Simulation summary

compound  symmetry  case  theory  volume [Å³/atom]  experiment
GeSi7  P-43m  +1.2% uniaxial strain along [111]  Tersoff (force field)  20  -
monoclinic Sc6As2PSe3  C2/m  uniaxial strain ∥ [100]: +2.4%  DFT (LDA)  19  -
rhombohedral BaCaF2  R-3m  uniaxial strain ∥ [11-20]: +1.6%  CAM-B3LYP  27  -
orthorhombic CdBe2S2Se  Imm2  -  PET-OMAD-S (machine-learned potential)  18  -
TaAu  P4/mmm  -  DFT-PBEsol  17  -
ZrNbW2N2  Amm2  -  r2SCAN+SOC  14  -
trigonal HgZn3Se2Te2  P3m1  -  DFT-PBEsol  27  -
tetragonal BaZnGa2Al  I-4m2  uniaxial strain ∥ [001]: +1%  DFT (r2SCAN)  22  -
ScRuGa5  P4/mmm  -  hybrid DFT (HSE06)  17  -
tetragonal Na2HgSiSe4  I-42m  -  DFT-PBEsol  28  -
ZrPd2Mg  Fm-3m  -  DFT (r2SCAN)  17  -
cubic MnFeIn2  Fm-3m  -  DFT-PBEsol  16  -
zincblende ZnS  F-43m  biaxially strained by +0.5% in the (111) plane  PBEsol+D3  19  unstrained ZnS (F-43m): volume 19.84 Å³/atom (diffraction)
orthorhombic Ba4In3Ga3Si2  Imm2  -  r2SCAN+SOC  31  -
KNa2Au3As2  R-3m  -  DFT (LDA)  22  -
HfAgCu  I4mm  -  DFT-PBEsol  16  -
4H-SnS2  -  -  rVV10  24  -
cubic MgHfPd2  Fm-3m  biaxially strained by +2% in the (111) plane  hybrid DFT (HSE06)  17  -
Ca2Ir3As  R-3m  -  SevenNet-l3i5 (machine-learned potential)  18  -
Cu4Ni2Sn3Sb3  R32  -  hybrid DFT (HSE06)  18  -
orthorhombic NaAu  Cmcm  -  vdW-DF-cx  20  -
tetragonal Zr2Co  I4/mcm  -  BLYP  19  volume 18.62 Å³/atom (diffraction)
NbPd6Sb  P4/mmm  -  optB88-vdW  16  -
3C-SiC  F-43m  biaxially strained by +1% in the (111) plane  DFT-PBEsol  11  unstrained SiC (F-43m): volume 10.35 Å³/atom (diffraction)